With GGA-PBE, we obtain for Pb2ZrSnSe6 (Cm) (+0.75% shear strain between [100] and [010]) a calculated minimum direct band gap of 0.903 eV.
Calculations on tetragonal aluminum bismuth oxide (AlBiO4) (I-4, #82) with PBE+D3(BJ) yield a calculated minimum direct band gap of 2.041 eV.
With PBE+D3(BJ), we obtain for orthorhombic tungsten molybdenum selenide (WMoSe4) (Pmmn, #59) (-0.5% biaxial strain in the (010) plane) a calculated minimum direct band gap of 1.029 eV. Experiment gives unstrained WMoSe4 (alloy, P63/mmc) a smallest direct gap of 1.6 eV (80 K, reflectance).
With HSE, we obtain for orthorhombic Fe1 S1 Se1 (Pmn2_1, #31) (+1.2% biaxial strain in the (100) plane) a calculated minimum direct band gap of 2.070 eV.
Calculations on trigonal indium yttrium aluminum nitride (InY3Al2N6) (P3m1, #156) with HSE06@PBE yield a calculated minimum direct band gap of 2.398 eV.
Calculations on hexagonal Ba2 H3 N1 O6 (P-62m, #189) (+2.4% biaxial strain in the (0001) plane) with GLLB-SC yield a calculated minimum direct band gap of 4.609 eV.
Calculations on wurtzite GaN (P63mc) (at 10 GPa) with HSE yield a calculated minimum direct band gap of 3.609 eV. In the lab, GaN (hexagonal, P63mc) at ambient pressure shows a band gap of 3.4 eV.
With B3LYP, we obtain for orthorhombic Ag2 O4 S1 (Fddd, #70) (on the lattice of Na2SO4) a calculated minimum direct band gap of 3.461 eV.
Calculations on orthorhombic S3 Se1 Sn2 (Pmc2_1, #26) (-1.2% uniaxial strain along [010]) with DFT-LDA yield a calculated minimum direct band gap of 0.601 eV.
With GGA-PBE, we obtain for monoclinic lead scandium tantalum sulfide (Pb2ScTaS6) (C2/m, #12) (-0.5% uniaxial strain along [100]) a calculated minimum direct band gap of 0.733 eV.
With HSE06@PBE, we obtain for 3C-SiC (F-43m, #216) (+2.4% uniaxial strain along [001]) a calculated minimum direct band gap of 5.742 eV. As measured, unstrained SiC (3C, F-43m) has a smallest direct gap of 6.0 eV (298 K).
Calculations on InGaAl2Sb4 (Pmm2) (at 4 GPa) with r2SCAN+D4 yield a calculated minimum direct band gap of 1.161 eV.
With r²SCAN, we obtain for rhombohedral yttrium aluminum oxide (YAl3O6) (R3, #146) a calculated minimum direct band gap of 5.893 eV.
With HSE06@PBE, we obtain for monoclinic C8 Si7 Sn1 (Cm, #8) (at 9 GPa) a calculated minimum direct band gap of 2.575 eV.
With SCAN, we obtain for rhombohedral Al2 As1 P1 (R3m, #160) (on the lattice of Al2PSb) a calculated minimum direct band gap of 1.741 eV.
With r²SCAN, we obtain for a two-dimensional (2D) nanosheet of Pt1 S2 Se2 Zr1 (+1.5% biaxial strain in its plane) a calculated minimum direct band gap of 1.292 eV.